{"compound": "MgSnN2 (magnesium tin nitride)", "space_group": "I-42d, tetragonal", "system": "[100] axis strained uniaxially by -2%", "experiment": "unstrained MgSnN2 (alloy, Fm-3m): band gap 2.3 eV", "method": "DSH", "calculated direct gap E_g,dir [eV]": 2.414}